{"compound": "In4GaP5", "space_group": "Imm2", "system": "(100) surface, 4.1 Å film", "method": "HSE06@PBE", "calculated minimum direct band gap [eV]": 2.378, "measured": "bulk Ga0.2In0.8P (alloy, F-43m): band gap = 1.54 eV (single crystal, 300 K, direct, absorption)"}
{"compound": "Hf₂ZrS₆", "space_group": "P3̄1m", "system": "ultrathin sheet, layer count 4", "method": "HSE06@PBE", "calculated minimum direct band gap [eV]": 2.542}
{"compound": "GeSb2SeTe3", "space_group": "R3m", "system": "sheet, 1 layer", "method": "LDA", "calculated minimum direct band gap [eV]": 0.437}
{"compound": "LiGaS2", "space_group": "Pna21", "system": "(100) surface, 13.1 Å film", "method": "PBE0@PBE", "calculated minimum direct band gap [eV]": 4.363, "measured": "bulk LiGaS2 (orthorhombic Pna21): band gap = 4.15 eV (single crystal, optical absorption)"}
{"compound": "ZrGeTe₄", "space_group": "Cmc2₁", "method": "PBE", "calculated minimum direct band gap [eV]": 0.273}
{"compound": "CaI2", "space_group": "Pnnm", "system": "(001) surface, 11.4 Å film", "method": "PBEsol", "calculated minimum direct band gap [eV]": 3.441}
{"compound": "GeSiO₄", "space_group": "P2/c", "method": "HSE03", "calculated minimum direct band gap [eV]": 4.467}
{"compound": "BiSbTe3", "space_group": "P2/m", "method": "HSE06@PBE", "calculated minimum direct band gap [eV]": 0.454}
{"compound": "Pb₅SSe₂Te₂", "space_group": "R3m", "method": "PBE0", "calculated minimum direct band gap [eV]": 1.401}
{"compound": "Ga₃Al₂As₅", "space_group": "Imm2", "method": "HSE06@PBE", "calculated minimum direct band gap [eV]": 1.407, "measured": "Al0.40Ga0.60As (alloy, F-43m): band gap = 1.92 eV (film, 296 K, band-edge photoluminescence peak energy, composition by AES)"}
{"compound": "Ga₄AlAs₅(112̄0) surface", "space_group": "Cm", "system": "film 6.0 angstroms in thickness", "method": "LDA", "calculated minimum direct band gap [eV]": 0.515, "measured": "Al0.2Ga0.8As (alloy, F-43m): band gap = 1.76 eV (film, low temperature, -400 mV bias, photocurrent onset)"}
{"compound": "Ga₃AlN₄", "space_group": "P3m1", "method": "revPBE+D3(BJ)", "calculated minimum direct band gap [eV]": 2.263, "measured": "Ga3AlN4 (alloy, P63mc): band gap = 3.95 eV (film, 106 nm, 300 K, spectroscopic ellipsometry)"}
{"compound": "InGa4P3As2", "space_group": "Cm", "system": "(010) surface, 5.9 Å film", "method": "HSE06@PBE", "calculated minimum direct band gap [eV]": 1.423}
{"compound": "CuPt-type InGaAs₂(112̄0) surface", "system": "film 8.4 angstroms in thickness", "method": "HSEsol", "calculated minimum direct band gap [eV]": 1.511, "measured": "Ga0.5In0.5As (alloy, F-43m): band gap = 0.72 eV (polycrystal, 300 K, direct, n = 5e16 to 2.5e18 cm-3, photoconductivity)"}
{"compound": "SrBiO₂I", "space_group": "Cmcm", "method": "HSEsol", "calculated minimum direct band gap [eV]": 4.154}
{"compound": "B₃P₂Sb(112̄0) surface", "space_group": "P3m1", "system": "film 8.5 angstroms in thickness", "method": "HSE06@PBE", "calculated minimum direct band gap [eV]": 1.091}